[PBE+D3] gallium aluminum arsenide (Ga2AlAs3) [Imm2], -0.8% [010] uniaxial strain: calculated band gap = 0.75 eV
[PET-OMAD-S (machine-learned potential)] ordered Al0.5In0.5N [P4/nmm]: elastic constant C44 = 138.2 GPa, Poisson's ratio (Hill average) = 0.233, longitudinal speed of sound in a polycrystal = 7.375 km/s, transverse speed of sound in a polycrystal = 4.351 km/s, elastic Debye temperature = 652.7 K
[MACE-MPA-0 (machine-learned potential)] ZrS2, sheet, +1.2% uniaxial strain in its plane, at right angles to a shortest lattice vector: lowest optical phonon at the zone centre (negative if imaginary) = 161.1 cm⁻¹
[PBE+U] manganese zirconium oxide (MnZrO3) [R-3]: largest spin moment on one atom = 4.580 μB
[MACE-MPA-0 (machine-learned potential)] barium titanium niobium oxide (Ba2TiNbO6) [P4/mmm]: shear modulus (Hill average) = 87.56 GPa, Young's modulus (Hill average) = 221.7 GPa, elastic constant C11 = 285.6 GPa, elastic constant C12 = 96.82 GPa, elastic constant C13 = 98.70 GPa, elastic constant C33 = 263.2 GPa
[DFT-PBEsol] PtCuTi intermetallic [F-43m]: density of states within about 0.2 eV of the Fermi level = 1.323 states/eV per atom, mean Fermi velocity = 2.779 10⁵ m/s, spin polarisation near the Fermi level = 14.27 %, largest spin moment on one atom = 0.541 μB
[r²SCAN+D3(BJ)] As4S4TeSe [Imm2]: lattice constant a = 6.295 Å, lattice constant b = 6.362 Å, lattice constant c = 14.11 Å, density = 3.729 g/cm³, mean distance to the nearest neighbour = 2.331 Å, shortest distance from As to its first shell of neighbours = 2.260 Å
[rev-vdW-DF2] SnGeO2 [P4/nmm]: mean electron effective mass = 0.29 electron masses
[DFT-PBEsol] manganese telluride (MnTe) [Cmcm], +2.4% [010] uniaxial strain: density of states within about 0.4 eV of the Fermi level = 0.682 states/eV per atom, largest spin moment on one atom = 3.393 μB, energy relative to the unstrained cell = 2.227 meV/atom, uniaxial stress, positive in tension = 1.692 GPa [measured: unstrained MnTe (NiAs type, P63/mmc): ordered moment 5 μB (for Mn)]
[r²SCAN+D3(BJ)] hafnium tin sulfide (HfSn3S8) [C2/m], (100)-plane biaxial strain: +0.5%: longest distance from S to its first shell of neighbours = 2.593 Å, strain normal to the (100) plane = -0.352 %
[DFT-r2SCAN] HfTiWSi6 [P2]: density = 7.428 g/cm³, mean distance to the nearest neighbour = 2.549 Å, lattice constant a = 4.758 Å, lattice constant b = 6.563 Å, lattice constant c = 4.759 Å, β of the conventional cell = 119.5 °
[DFT-r2SCAN] molybdenum oxide (MoO3) [Cmcm]: calculated smallest direct gap = 1.223 eV [measured: MoO3 (orthorhombic alpha-MoO3, Pnma): smallest direct gap 3.2 eV (nanostructure, diffuse reflectance spectroscopy)]
[DFT-r2SCAN] sodium iron oxide (NaFeO2) [C2/m]: largest spin moment on one atom = 4.078 μB [measured: NaFeO2 (β, Pna21): ordered moment 4.2 μB (for Fe, 290 K)]
[EAM (force field)] B33 ZrNi [Cmcm], at 5 GPa (remark: doubtful: it relaxed to a cell whose proportions differ from the given one's by over 8%): volume = 15.3 Å³ per atom [measured: ZrNi (Cmcm) at ambient pressure: volume 16.65 Å³/atom (diffraction)]
[PBE+U] cesium rubidium iron fluoride (CsRb2Fe3F9) [P63/mmc]: volume = 16.3 Å³ per atom
[DFT-PBE] wurtzite HgS [P63mc], on the lattice of CdS: mean distance to the nearest neighbour = 2.559 Å, mean distance from the Hg site to its 4 nearest neighbours = 2.562 Å